Simulation summary

orthorhombic YTaMo2W2 (Imm2) by DFT-r2SCAN => D(E) averaged from about 0.4 eV below to about 0.4 eV above E_F 0.481 states/eV per atom
monoclinic PdNb2S3Se3 (Cm), sheet, 1L by r²SCAN+D3(BJ) => average nearest-neighbor distance ⟨d_NN⟩ 2.441 Å, height difference Δz between the highest and lowest atoms 3.522 Å, cell parameter a 3.323 Å, unit-cell parameter b 18.58 Å
hexagonal Hg(11-20) (P6/mmm), thickness t = 5.6 Å by DFT-PBE => electron affinity 3.66 eV
hcp Sc(0001) (P6_3/mmc), thickness t = 20.3 Å by DFT-PBEsol => WF 3.55 eV; vs measured: Sc (hcp, P63/mmc): work function = 3.5 eV
tetragonal MgTiCu2 (P4/mmm), Ta_Ti defect, doped with 25% tantalum by PW91 => D(E) averaged from about 0.4 eV below to about 0.4 eV above E_F 0.703 states/eV per atom, spin polarization around the Fermi energy 4.29 %, total spin magnetic moment of the cell 1.337 μB, highest spin magnetic moment among all atomic sites 0.396 μB
cubic BaSr3Zr4O12 (Im-3m) by DFT-r2SCAN (remark: doubtful: it includes the strain energy of another functional's geometry) => enthalpy of formation -3.56 eV/atom
AlAs, (10-10) film, ≈14 Å thick, As → P substitution at the outermost As sites by DFT-PBE => electron affinity 3.76 eV
NbMoSe4 (P-6m2), neutral Mo-on-Nb antisite, 24-atom cell, from the pure elements by DFT-PBE (remark: doubtful: it includes the strain energy of another functional's geometry) => formation energy E_f 0.38 eV
hexagonal RuNiAl6(11-20) (P-6m2), thickness t = 6.3 Å by DFT-r2SCAN => D(E) averaged from about 0.2 eV below to about 0.2 eV above E_F 0.287 states/eV per atom
trigonal Hf3Zr2Se10 (P-3m1), Sb_Se defect (site 1 of 5), 1 in every 30 substituted by r²SCAN+D3(BJ) => substitution energy E_sub 2.96 eV
antimonselite (Sb2Se3), sheet, 2-layer by DFT (LDA) => ionisation energy 5.27 eV; vs measured: Sb2Se3 (orthorhombic, Pbnm setting, Pnma): ionisation energy = 5.13 eV ((100) face, XPS valence band edge and secondary electron cut-off)
AlH3 (Pnnm), neutral Cu interstitial, 48-atom cell by DFT-PBE => calculated widest DOS gap near the Fermi level E_F 2.298 eV, calculated HOMO-LUMO energy gap ΔE_HL 0.000 eV; vs measured: undoped AlH3 (R-3c): optical gap = 3.72 eV (powder, UV-vis diffuse reflectance absorption edge)
tetragonal LaCo2Ge2 (I4/mmm) by MACE-MPA-0 (machine-learned potential) => enthalpy of formation -0.60 eV/atom
alpha-PbO2-type GeO2 (Pbcn) by SCAN => calculated bandgap 2.47 eV; vs measured: GeO2 (rutile, P42/mnm): optical gap = 5.35 eV (direct-allowed transition)
tetragonal Ru2PtCoAl2(1 1 0) (P4mm), thickness t = 6.2 Å by DFT-PBE => D(E) averaged from about 0.2 eV below to about 0.2 eV above E_F 1.003 states/eV per atom, spin polarization around the Fermi energy -3.46 %, highest spin magnetic moment among all atomic sites 1.460 μB
oP10-FeB4(0 0 1), thickness t = 6.0 Å by DFT-PBE (remark: doubtful) => specific surface energy 2.49 J m-2
hexagonal HfMoN2(11-20) (P-6m2), thickness t = 8.9 Å by DFT (LDA) (remark: doubtful: it includes the strain energy of another functional's geometry) => specific surface energy 2.73 J m-2
K2PtCl6-type Rb2TiCl6(1 1 1), thickness t = 22.8 Å by DFT (LDA) => electron affinity 4.75 eV
monoclinic GeSi2N4(0 1 0) (P2_1/m), thickness t = 7.4 Å by revPBE+D3 => electron affinity 4.61 eV
tetragonal HfZrO4 (P-4m2), F_O defect (next to 2 Zr), doped with 12.5% fluorine by DFT-PBE => length of lattice vector c 5.207 Å, mean dopant–neighbour distance over the 2 closest atoms 2.286 Å, ΔV_atom/V_atom 1.645 %
monoclinic Hf2ZrTiS2Se6 (Cm) by r²SCAN+D3(BJ) => average nearest-neighbor distance around Zr (CN = 6) 2.668 Å, average nearest-neighbor distance around Ti (CN = 6) 2.577 Å
Pt4Te5S3, sheet by rSCAN (remark: doubtful: it includes the strain energy of another functional's geometry) => ΔE_mix vs. isostructural 2D PtTe2 and 2D PtS2 43.44 meV/atom
orthorhombic MgCdZn6O8 (Imm2) by DFT-PBE => hole effective mass (harmonic mean over directions) 0.523 mₑ, formation energy referenced to the Amm2 phases of MgZn3O4 and CdZn3O4 2.690 meV/atom
Ga2Al3Sb5 (Imm2) by PBE0@PBE => calculated widest DOS gap near the Fermi level E_F 2.056 eV, calculated HOMO-LUMO energy gap ΔE_HL 2.056 eV